Computed values

The (110) facet of IrNiSi (F4̄3m, No. 216) (thickness t = 11.5 Å) was studied in r2SCAN, where its work function equals 5.03 eV. Experiment gives VTe2 (P-3m1) a work function of 4.7 eV (film, 1 layer, (001) face, 300 K, synchrotron photoemission). Within HSE06+D3(BJ), a two-dimensional crystal of 1T''-vanadium ditelluride (1 ML) (remark: doubtful) is found to have a work function of 5.52 eV. The (101̄0) facet of Mg₃Y₃Rh₂Zn (P6̄2m, No. 189) (thickness t = 12.8 Å) was studied in PBEsol, where its work function equals 3.15 eV. The (010) facet of CuZn₃Ga (Cmcm, No. 63) (thickness t = 17.2 Å) was studied in optPBE-vdW, where its work function equals 4.32 eV. Within r2SCAN, the (101) surface of Ir3Ge (I4/mcm) (4.4 Å film) is found to have a work function of 4.99 eV. Within r2SCAN, the (001) facet of U₂RuC₂ (I4/mmm, No. 139) (thickness t = 12.3 Å) (remark: doubtful) is found to have a work function of 3.40 eV. The (100) facet of ScRhAu₂ (I4/mmm, No. 139) (thickness t = 3.9 Å) was studied in LDA, where its work function equals 4.61 eV. Within LDA, a (001)-oriented film of Mn₂Zn₅ (~10 Å slab cut parallel to {11-23} of the hexagonal parent structure, with Ni occupying the outermost Mn sites) is found to have a work function of 3.71 eV. Within HSE06, the (001) surface of CrPdAs (Pnma) (11.3 Å film) is found to have a work function of 4.55 eV. The (101̄1) facet of AlB2-type magnesium diboride (thickness t = 6.3 Å) was studied in LDA, where its work function equals 4.04 eV. Within r2SCAN, a (010)-oriented film of TiCoNi₂Al₂ (with a thickness of about 12 Å, orientation given in the ordered crystal's own axes) is found to have a work function of 4.89 eV. The (010) facet of Mg₂B (C2/m, No. 12) (thickness t = 9.4 Å) was studied in HSE06, where its work function equals 3.76 eV. Within r2SCAN+D4, the (100) facet of Cu₇Al₃ (C2/m, No. 12) (thickness t = 12.8 Å) is found to have a work function of 4.29 eV. Within vdW-DF-cx, the (010) surface of TiPt2 (Immm) (11.3 Å film) is found to have a work function of 4.66 eV. Within HSE06, the (001) facet of YCoAl₂ (Cmcm, No. 63) (thickness t = 14.0 Å) is found to have a work function of 3.97 eV. The (101̄0) facet of HfNiAl (P6̄2m, No. 189) (thickness t = 11.8 Å) was studied in v2-sregTM, where its work function equals 4.03 eV. The (001) facet of TaCuGe (Pnma, No. 62) (thickness t = 7.4 Å) was studied in HSE12s+SOC, where its work function equals 4.32 eV. Within v2-sregTM, the (100) facet of MgLa₂ (Cmcm, No. 63) (thickness t = 7.6 Å) is found to have a work function of 2.88 eV. Within AM05, a (100) film of YMn2GeSi (about 8 Å thick, with Fe for the outermost Mn) is found to have a work function of 3.68 eV. The (010) surface of IrNi5 (Amm2) (5.1 Å film) was studied in LDA, where its work function equals 4.53 eV. The (010) facet of Mn₆Co₅Ge (Cmmm, No. 65) (thickness t = 12.1 Å) was studied in r2SCAN, where its work function equals 4.33 eV. The (100) facet of Ir₂Si (Pnma, No. 62) (thickness t = 7.9 Å) was studied in r2SCAN, where its work function equals 4.98 eV. The (010) facet of Zr₂S₃ (C2/m, No. 12) (thickness t = 16.1 Å) was studied in HSE06, where its work function equals 4.07 eV. The (010) facet of Ni₃AgSn₂Bi (Cm, No. 8) (thickness t = 8.3 Å) was studied in HISS, where its work function equals 4.53 eV.